Calculated properties

compound	symmetry	system	functional	volume [Å³ per atom]	measured
Ga$_2$O$_3$	Pbca, No. 61	-	r²SCAN	9.5	Ga2O3 (C2/m): volume 10.44 Å³/atom (273 K, diffraction)
Al$_3$Co$_2$Fe$_2$Si	P4/mmm, No. 123	P4/mmm-type order, 25% pairs of dissimilar atoms	GGA-PBEsol	11.0	-